DFT results

CaRuO3 in P6322 | LDA | volume 12.7 Å³ per atom [observed: CaRuO3 (Pnma): volume 11.29 Å³/atom (diffraction)]
Bi3Ga3InP in Amm2, #38 | PET-OMat-S (machine-learned potential) | volume 31.7 Å³ per atom
rocksalt HK | LDA | volume 20.4 Å³ per atom [observed: volume 23.15 Å³/atom (diffraction)]
Ba3CaCo2N2Na2 in Fmmm, #69 | HSE06 | volume 23.7 Å³ per atom
Al3NiPt intermetallic in P3m1, #156 | MACE-MPA-0 (machine-learned potential) | volume 15.1 Å³ per atom
Hg5SeTe4 in I-4 | Stillinger-Weber (force field) | volume 32.5 Å³ per atom
PrCuSb2 in P4/nmm | PBEsol | volume 22.7 Å³ per atom
HgZnSe2 (mercury zinc selenide) in I-42d, #122 | HSE06 | volume 26.0 Å³ per atom